Calculated properties

DFT (PBEsol) gives rosiaite-type NiSb2O6 (P-31m) a volume of 11 Å3/atom.
As measured, unstrained SiC (27-layer polytype, R3m) has a volume of 10.34 Å³/atom (diffraction). DFT (PBEsol) gives 27R-silicon carbide (under biaxial strain of -0.5% in the (0001) plane) a volume of 10 Å3/atom.
rigid-ion Morse (force field) predicts that SnZrSr2O6 (I4/m) has a volume of 14 Å3/atom.
GFN1-xTB (tight binding) predicts that Al6P5As (Pmm2) has a volume of 21 Å3/atom.
DFT (PBE) gives InCo2Ge6 (P4/mbm) a volume of 17 Å3/atom.
DFT (r2SCAN) predicts that H2ZrTeO6 (R-3) (at 4 GPa) has a volume of 9 Å3/atom.
revPBE+D3 gives Zn2SSe (P3m1) (under biaxial strain of +3% in the (0001) plane) a volume of 22 Å3/atom.
PET-OMat-S (machine-learned potential) gives Ge5Si3 (P3m1) a volume of 22 Å3/atom.
PET-MAD-S 1.6 (machine-learned potential) gives PbSi3C2Ge2 (P3m1) a volume of 16 Å3/atom.
TPSS gives InAl2BN4 (P3m1) a volume of 11 Å3/atom.
DFT (LDA) predicts that Al5P2As2Sb (Imm2) has a volume of 23 Å3/atom.
DFT (PBEsol) predicts that V7TaN8 (Fmm2) has a volume of 9 Å3/atom.